DFT results

- ClO<sub>3</sub>Rb (No. 160): r2SCAN cell volume per atom 17.1 Å³ per atom; vs expt.: volume 17.51 Å³/atom (diffraction)
- MgSe<sub>2</sub>Zn (No. 156): LDA cell volume per atom 23.4 Å³ per atom
- CaGeLi<sub>2</sub>O<sub>4</sub> (No. 121), +3% biaxial strain in the (001) plane: PBE cell volume per atom 11.6 Å³ per atom; vs expt.: unstrained CaGeLi2O4 (I-42m): volume 10.89 Å³/atom (diffraction)
- rock-salt SeSr, +3% biaxial strain in the (001) plane: optB88-vdW cell volume per atom 32.5 Å³ per atom; vs expt.: unstrained SeSr (Fm-3m): volume 30.23 Å³/atom (diffraction)
- As<sub>2</sub>SrZn<sub>2</sub> (No. 164): PET-OMAD-S (machine-learned potential) cell volume per atom 21.8 Å³ per atom
- zinc-blende ZnSe (F-43m): PW91 cell volume per atom 23.4 Å³ per atom; vs expt.: volume 22.55 Å³/atom (diffraction)
- L12-ordered CuPt<sub>3</sub>: EAM (force field) cell volume per atom 13.9 Å³ per atom
- PtRu<sub>3</sub> (No. 187): MACE-MPA-0 (machine-learned potential) cell volume per atom 14.3 Å³ per atom
- AgAl<sub>3</sub> (No. 139): PBE cell volume per atom 17.0 Å³ per atom
- rock-salt NbC (Fm-3m), +2.4% uniaxial strain along [110]: MEAM (force field) cell volume per atom 12.0 Å³ per atom; vs expt.: unstrained NbC (Fm-3m): volume 11.16 Å³/atom (diffraction)
- antifluorite Mg2Sn (Fm-3m): PBE cell volume per atom 26.3 Å³ per atom; vs expt.: volume 25.73 Å³/atom (diffraction)
- halite (ClNa), at 6 GPa: r2SCAN cell volume per atom 18.8 Å³ per atom; vs expt.: ClNa (Fm-3m) at ambient pressure: volume 22.19 Å³/atom (diffraction)
- O<sub>4</sub>SiTi (No. 65): PBEsol cell volume per atom 9.1 Å³ per atom
- Si<sub>3</sub>V (No. 139): PET-OMat-S (machine-learned potential) cell volume per atom 13.1 Å³ per atom
- L12 Cu<sub>3</sub>Pt: PBE cell volume per atom 13.0 Å³ per atom
- CaGaHSi (No. 156), -3% biaxial strain in the (0001) plane: PBEsol cell volume per atom 15.8 Å³ per atom; vs expt.: unstrained CaGaHSi (P3m1): volume 17.26 Å³/atom (diffraction)
- diamond cubic Si (No. 227): PBEsol cell volume per atom 20.0 Å³ per atom; vs expt.: volume 20.02 Å³/atom (298 K, diffraction)
- CNTi<sub>2</sub> (No. 160): PET-OMat-S (machine-learned potential) cell volume per atom 12.6 Å³ per atom
- rock-salt BaS (No. 225): PBEsol cell volume per atom 31.7 Å³ per atom; vs expt.: volume 32.58 Å³/atom (diffraction)
- MgRu<sub>2</sub> (No. 227): PBEsol cell volume per atom 15.6 Å³ per atom
- 2H-AlN, at 2 GPa: PBE cell volume per atom 10.5 Å³ per atom; vs expt.: AlN (P63mc) at ambient pressure: volume 10.43 Å³/atom (diffraction)
- LiPZn (No. 216): WC cell volume per atom 15.5 Å³ per atom; vs expt.: volume 16.08 Å³/atom (diffraction)
- WC-type NTa: PBEsol cell volume per atom 10.7 Å³ per atom; vs expt.: volume 10.78 Å³/atom (diffraction)
- Ga2AlNAs2 (I-4m2): PBEsol cell volume per atom 18.4 Å³ per atom